Simulation summary

Cu2ZnPbS4 [I-4], (100) surface, 13.9 Å film
functional: revPBE+D3(BJ)
calculated band gap: 0.00 eV

chalcopyrite MgSiN2, (110) slab, 4.9 Å film
functional: rev-vdW-DF2
calculated band gap: 1.92 eV
experiment: bulk MgSiN2 (Pna21): band gap = 5.6 eV (X-ray emission and absorption)

TaNbSe8 (tantalum niobium selenide) [P422, No. 89], (100) slab, 6.0 Å film
functional: DFT (PBE)
calculated band gap: 0.00 eV

MgSnO2 (magnesium tin oxide) [P21/m, No. 11]
functional: PW91
calculated band gap: 1.99 eV

CdSb (cadmium antimonide) [Pbca, No. 61], (010) slab, 12.4 Å film
functional: DFT (PBEsol)
calculated band gap: 0.37 eV
experiment: bulk CdSb (Pbca): band gap = 0.45 eV (298 K)

orthorhombic Sb2Se3 [Pnma]
functional: HSE06@PBE
calculated band gap: 1.26 eV
experiment: band gap = 1.2 eV (orthorhombic)

ZnNiTe2 (zinc nickel telluride) [P-3m1, No. 164]
functional: DFT (PBE)
calculated band gap: 0.00 eV

M'-LuTaO4 [P2/c, No. 13]
functional: DFT (r2SCAN)
calculated band gap: 4.63 eV

FeGa3 [P42/mnm], (001) surface, 16.5 Å film
functional: DFT (PBE)
remark: doubtful
calculated band gap: 0.00 eV

InAlN2 (indium aluminum nitride) [P3m1, No. 156]
functional: GW (G₀W₀@PBE)
calculated band gap: 1.70 eV
experiment: Al0.5In0.5N (alloy, wurtzite, P63mc): optical gap = 2.56 eV (film, sputtered on sapphire, degenerate n-type 10^20-10^21 cm-3, Burstein-Moss shifted)

Sb2 Te3 [R-3m, No. 166]
functional: HSE03
calculated band gap: 0.00 eV
experiment: band gap = 0.3 eV (tetradymite, 298 K)

Ag3PS4 [Pmn21], (100) surface, 11.3 Å film
functional: PBE0@PBE
calculated band gap: 3.64 eV
experiment: bulk Ag3PS4 (Pmn21): optical gap = 2.43 eV (at room temperature, by diffuse reflectance)

Cu1 Ga1 S1 Te1 [R3m, No. 160], (11-20) slab, 6.0 Å film
functional: AM05
calculated band gap: 0.32 eV

Ge1 Sb2 Se2 Te2 [R3m, No. 160]
functional: hybrid DFT (HSE06)
calculated band gap: 0.67 eV

α-quartz-type GaAsO4
functional: PBE0@PBE
calculated band gap: 5.92 eV

Bi4 Sb2 Te9 [C2/m, No. 12]
functional: PBEsol+D3(BJ)
remark: doubtful: the gap is so narrow that the bands may be crossed or inverted
calculated band gap: 0.12 eV